DFT results

When Ti₆O [No. 162] (-3.6% biaxial strain parallel to (112̄0)) is calculated with PBEsol+DMFT, the largest long-lived d-shell local moment in the paramagnetic state is 0.138 μB, the largest instantaneous d-electron local moment is 1.652 μB and the quasiparticle mass renormalization is 1.227.
We ran PBEsol on indium antimonide (InSb) [No. 63] and found that its cell volume per atom is 27.0 Å³ per atom. Experimentally, InSb (F-43m) has a volume of 33.98 Å³/atom (diffraction).
When CTi₂ [No. 164] (at the lattice parameters of CV₂) is calculated with r2SCAN, the computed E_g is 0.00 eV.
When NiSi [Pmmn] (+5.4% shear strain between [010] and [100]) is calculated with LDA, the electronic density of states near the Fermi level (within about 0.2 eV) is 0.292 states/eV per atom, the average Fermi velocity is 5.692 10⁵ m/s, the ΔE vs. the undeformed cell is 14.99 meV per atom and the shearing stress is 7.995 GPa.
When LuSe₅ [No. 63] (P = 4.5 GPa) is calculated with r²SCAN+D3(BJ), the lattice constant a is 3.814 Å, the unit-cell parameter b is 13.83 Å, the c lattice constant is 10.77 Å, the ρ_calc is 6.660 g/cm3, the average nearest-neighbor distance is 2.586 Å and the minimum first-shell coordination distance d_min of Se is 2.421 Å.
We ran revTPSS on Ag₃Ru₄ [No. 166] and found that its electronic density of states near the Fermi level (within about 0.2 eV) is 0.984 states/eV per atom.
We ran HISS on TaPd2Au [I4/mmm] and found that its Θ_D (elastic) is 298.1 K.
We ran PET-MAD-S 1.6 (machine-learned potential) on Ti₂V₂C₃N [No. 166] and found that its K_0 is 244 GPa.